First-principles data

Calculations on Lu2Sn2O7 (Fd-3m) with an optimally tuned hybrid with spin-orbit coupling yield a calculated band gap of 5.22 eV. Calculations on La₂Co₃O₉ (P3̄m1) with r2SCAN meta-GGA yield a calculated band gap of 0.00 eV. Calculations on InTaS₂ (P3̄m1) with r2SCAN+rVV10 yield a calculated band gap of 0.00 eV. With HSE06 hybrid DFT, we obtain for Na₂ZrS₃ (C2/m) a calculated band gap of 2.68 eV. Calculations on MoNCl₃ (P1̄) with DD-r2SCANH with spin-orbit coupling yield a calculated band gap of 3.47 eV. With r2SCAN meta-GGA, we obtain for TaGe2 (I4/mmm) a calculated band gap of 0.00 eV. In experiments on TaGe2 (C40, P6222), the band gap is 0 eV (a metal, no gap). With HSE06 hybrid DFT, we obtain for NdCuOTe (P4/nmm) (remark: 4f levels left out) a calculated band gap of 2.25 eV. In experiments on NdCuOTe (P4/nmm), the band gap is 2.26 eV (293 K, optical absorption edge). With DFT (PBE), we obtain for Ag₂Te (Im3̄m) a calculated band gap of 2.33 eV. Experiment gives Ag2Te (P21/c) a band gap of 0.01 eV (absorption derived from THz-to-UV reflectivity). Calculations on Rb₃Pd₄F₁₂ (P4/mmm) with HSE06 hybrid DFT yield a calculated band gap of 1.19 eV. With HSE06 hybrid DFT, we obtain for TlVMo₃S₈ (P6̄m2) a calculated band gap of 1.45 eV. Calculations on BaP3 (C2/m) with HSE06 hybrid DFT yield a calculated band gap of 1.17 eV. With HSE06 hybrid DFT, we obtain for Li₂CuTaSe₄ (Pma2) a calculated band gap of 2.78 eV. Calculations on CrO3 (Ama2) with HSE06 hybrid DFT yield a calculated band gap of 3.56 eV. In experiments on it, the optical gap is 2.0 eV (crystalline). With r2SCAN meta-GGA, we obtain for Ca₂GaSe (Cmcm) a calculated band gap of 0.00 eV. With r2SCAN+U, we obtain for MnHPO₄ (Cm) a calculated band gap of 4.47 eV. Calculations on RbSiF₅ (R32) with r2SCAN meta-GGA yield a calculated band gap of 7.44 eV. With r2SCANh, we obtain for CuB6S3 (F4132) a calculated band gap of 1.81 eV. Calculations on Li₂VIO₇ (P1̄) with r2SCAN+U yield a calculated band gap of 2.76 eV. Calculations on Ba₂Pd₄GaSn (P3̄m1) with r2SCAN+rVV10 yield a calculated band gap of 0.00 eV. Calculations on Sc₂Pt₃Ge₂ (Pbam) with r2SCAN meta-GGA yield a calculated band gap of 0.00 eV. With r2SCAN+rVV10, we obtain for CsAlTi2O6 (P-1) a calculated band gap of 3.52 eV. With r2SCAN+U, we obtain for NbV₃O₈ (Immm) a calculated band gap of 0.22 eV. Calculations on La₂GeI₂ (Pmc2₁) with r2SCAN+rVV10 yield a calculated band gap of 0.00 eV. Calculations on PdSeCl (C2/m) with HSE06 hybrid DFT yield a calculated band gap of 1.39 eV.